Calculated properties

TiSe₃ (space group Cmcm)
functional: vdW-DF2
average DOS within approximately ±0.2 eV of the Fermi level: 0.086 states/eV per atom

A15 Nb₃In, uniaxially strained by +1.5% along [110]
functional: HSE
average DOS within approximately ±0.2 eV of the Fermi level: 1.004 states/eV per atom

ZrRuCoAl (space group F-43m)
functional: GGA-PBEsol
average DOS within approximately ±0.2 eV of the Fermi level: 0.160 states/eV per atom
mean magnitude of the group velocity on the Fermi surface: 3.446 10⁵ m/s
G_H: 97.71 GPa
Hill Young's modulus E_H: 251.3 GPa
C11: 334.1 GPa
C12: 126.2 GPa

Ba₃Co (space group Cmmm)
functional: GGA-PBEsol
average DOS within approximately ±0.2 eV of the Fermi level: 0.991 states/eV per atom
mean magnitude of the group velocity on the Fermi surface: 2.559 10⁵ m/s

PtAg₃Cu₄ (space group Pmm2)
functional: r²SCAN
average DOS within approximately ±0.2 eV of the Fermi level: 0.233 states/eV per atom

AlCoNi₂C (space group P4/mmm)
functional: GGA-PBEsol
average DOS within approximately ±0.2 eV of the Fermi level: 0.645 states/eV per atom
spin polarisation near the Fermi level: -14.71 %
G_H: 86.81 GPa
Hill Young's modulus E_H: 231.4 GPa
C11: 420.2 GPa
C12: 137.1 GPa

Ba2SrGaO (space group P4/mmm)
functional: r²SCAN
average DOS within approximately ±0.2 eV of the Fermi level: 0.688 states/eV per atom
G_H: 22.00 GPa
Hill Young's modulus E_H: 55.18 GPa
C11: 63.97 GPa
C12: 14.32 GPa
C13: 28.36 GPa

ScV₂ (space group P6/mmm), under biaxial strain of +3% in the (0001) plane, other dimensions fixed
functional: WC
average DOS within approximately ±0.2 eV of the Fermi level: 1.057 states/eV per atom
mean magnitude of the group velocity on the Fermi surface: 2.608 10⁵ m/s

Ta3MoC4 (space group Pm-3m)
functional: HSE
average DOS within approximately ±0.2 eV of the Fermi level: 0.309 states/eV per atom

Ba2Cu4Sn3Bi (space group P-4m2), on the lattice of Ba2Pd4Sn3Bi
functional: r²SCAN
average DOS within approximately ±0.2 eV of the Fermi level: 0.466 states/eV per atom

P (space group R-3m), initialized in the R-3m phase
functional: r2SCAN+D3(BJ)
average DOS within approximately ±0.2 eV of the Fermi level: 0.124 states/eV per atom

CoCuAs (space group P4/nmm)
functional: GGA-PBEsol
average DOS within approximately ±0.2 eV of the Fermi level: 0.785 states/eV per atom
spin polarisation near the Fermi level: 8.05 %
maximum atom-resolved spin moment: 0.109 Bohr magnetons

C38-type MnAlGe
functional: optB88-vdW
average DOS within approximately ±0.2 eV of the Fermi level: 0.549 states/eV per atom
spin polarisation near the Fermi level: -53.31 %
maximum atom-resolved spin moment: 1.742 Bohr magnetons
experiment: ordered moment = 1.4 μB (powder, for Mn, neutron diffraction)

WRh₂Al (space group P4/mmm), under biaxial strain of +2% in the (100) plane
functional: HSE
average DOS within approximately ±0.2 eV of the Fermi level: 0.210 states/eV per atom
mean magnitude of the group velocity on the Fermi surface: 8.483 10⁵ m/s
strain energy per atom: 19.32 meV atom⁻¹
avg. in-plane stress (+ = tension): 10.97 GPa

Y₂Zr₆SO (space group Fm-3m), in the unit cell of Sc₂Zr₆SO
functional: r²SCAN
average DOS within approximately ±0.2 eV of the Fermi level: 0.595 states/eV per atom

B2 CoGa (space group Pm-3m)
functional: r²SCAN
average DOS within approximately ±0.2 eV of the Fermi level: 0.621 states/eV per atom
mean magnitude of the group velocity on the Fermi surface: 2.642 10⁵ m/s